With evGW0@r2SCAN, we obtain for orthorhombic mercuric chloride [Pnma] (+4.5% biaxial strain in the (100) plane, other dimensions held) a calculated electronic band gap of 6.17 eV. Experimentally, unstrained HgCl2 (Pnma) has a band gap of 4.4 eV. Calculations on rhombohedral WTiCSi [R3m] (-1.2% biaxial strain in the (0001) plane) with r²SCAN yield a lattice parameter a of 3.037 angstrom, a lattice parameter c of 19.43 angstrom, a density ρ of 8.722 g/cm³, a mean nearest-neighbour distance of 2.242 angstrom, a minimum distance from Ti to its nearest neighbors of 2.087 angstrom and a longest Ti bond length in the first coordination shell of 2.087 angstrom. Calculations on D022 Pd3Nb with HSE06 yield a calculated electronic band gap of 0.00 eV. Calculations on rhombohedral La2MgGeO6 [R-3] (-2% biaxial strain in the (0001) plane) with TASK yield a me* of 1.63 m0. With LDA, we obtain for trigonal Re2W2Se5Te3 [P3m1] an electronic density of states near the Fermi level (within about 0.4 eV) of 0.484 states/eV per atom and a largest local magnetic moment (spin contribution) of 0.009 Bohr magnetons. Calculations on cubic tantalum carbide (+0.8% biaxial strain in the (001) plane) with PBEsol yield an average volume per atom of 11.1 Å³/atom. When unstrained TaC (Fm-3m) is measured, the volume is 11.04 Å³/atom (diffraction). Calculations on orthorhombic RbH2I [Pmmn] with rev-vdW-DF2 yield a density ρ of 3.095 g/cm³, a lattice parameter a of 5.062 angstrom and a lattice constant b of 5.326 angstrom. With HSE06, we obtain for Ti2CoPt2Si4 [P-3m1] a bulk modulus of 175 GPa. Calculations on Y2OsPt3Si4 [P-4m2] (+2.4% biaxial strain in the (001) plane) with r²SCAN yield an ε⊥ (normal to the (001) plane) of -2.217 %. With r2SCANh, we obtain for trigonal GeP4S7 [P-3m1] a calculated lowest direct band-gap energy E_dir of 0.597 eV. Calculations on orthorhombic CuZn5SiO8 [Immm] with TM (remark: doubtful: it includes the strain energy of another functional's geometry) yield a formation energy of -1.55 eV per atom. Calculations on TaW3Ir2 [Cmmm] with r²SCAN yield a density ρ of 19.74 g/cm³, a mean nearest-neighbour distance of 2.724 angstrom, a lattice parameter a of 3.916 angstrom, a lattice constant b of 3.920 angstrom, a lattice parameter c of 12.24 angstrom and a ⟨d⟩ from the Ir site to its 14 NNs of 2.933 angstrom. With r2SCAN+rVV10, we obtain for La6CoSn2 [P-62m] an average volume per atom of 30.3 Å³/atom. With r²SCAN, we obtain for monoclinic ZnPb5Se6 [C2/m] (remark: doubtful) a me* of 0.18 m0. With PET-OMAD-S (machine-learned potential), we obtain for Ag2CdSnSSe3 [Cm] an average volume per atom of 26.3 Å³/atom. With OFR2, we obtain for BaPdZn3 [Pm-3m] a calculated electronic band gap of 0.00 eV. With PET-MAD-S 1.6 (machine-learned potential), we obtain for tetragonal Fr2AsOF5 [I4mm] (-0.8% uniaxial strain along [110]) an average volume per atom of 21.1 Å³/atom. Calculations on cubic ZnAg4Hf [F-43m] (on the lattice of HfLi4Zn) with LDA yield an electronic density of states near the Fermi level (within about 0.2 eV) of 0.260 states/eV per atom. With OFR2, we obtain for hexagonal CuPtBa2Sb2 [P-6m2] a formation energy of -0.91 eV per atom. Calculations on orthorhombic Ni3Ta [Pmmn] (-2% uniaxial strain along [100]) with SevenNet-l3i5 (machine-learned potential) yield an average volume per atom of 12.2 Å³/atom. In experiments on unstrained Ni3Ta (Pmmn), the volume is 12.34 Å³/atom (diffraction). Calculations on orthorhombic MgSr4Ba [Amm2] with PET-OMat-S (machine-learned potential) yield a formation energy of 0.06 eV per atom. Calculations on monoclinic TaLuSe4 [P2/c] (at 1 GPa) with PET-OMat-S (machine-learned potential) yield an average volume per atom of 24.4 Å³/atom. With r2SCAN+rVV10, we obtain for Y2Pd4In3 [P-3m1] an electronic density of states near the Fermi level (within about 0.2 eV) of 0.417 states/eV per atom. Calculations on monoclinic C6Cl2N4S2 [P2_1/c] (at 4 GPa) with DD-RSH-CAM yield a calculated electronic band gap of 2.21 eV. Calculations on cubic Zn4CoY [F-43m] (at 10 GPa) with HSE06 yield an average volume per atom of 14.3 Å³/atom. With HSE06, we obtain for TlCdCrBr6 [P312] (on the lattice of TlCdCrCl6) a net magnetic moment μ of 0.33 μB per atom. Calculations on Sc3Ag2 [I4/mmm] with r²SCAN yield an average volume per atom of 21.1 Å³/atom. Calculations on tetragonal ZnMgS2 [P-4m2] (+0.75% biaxial strain in the (001) plane) with vdW-DF3-opt2 (remark: without LO-TO splitting) yield an ω_max(Γ) of 350 1/cm. With r2SCAN+D3(BJ), we obtain for orthorhombic chlorine [Pbca] a me* of 1.85 m0. Calculations on tetragonal CuUP2 [I4/mmm] (+3% biaxial strain in the (001) plane) with PBEsol+SOC (remark: doubtful) yield a net magnetic moment μ of 0.21 μB per atom. In the lab, CuUP2 (I4/mmm) shows a net moment of 0.245 μB/atom (by magnetic measurements, on a single crystal). With r²SCAN, we obtain for cubic InAgLi2 [F-43m] an average volume per atom of 17.4 Å³/atom. As measured, it has a volume of 17.74 Å³/atom (diffraction). With HSE06, we obtain for Ba4Mg3Zn [P4/mmm] (+2.4% biaxial strain in the (001) plane, other dimensions held) an electronic density of states near the Fermi level (within about 0.2 eV) of 0.799 states/eV per atom, an E(ε) − E(0) of 5.388 meV per atom and a mean in-plane stress (negative in compression) of 0.867 GPa.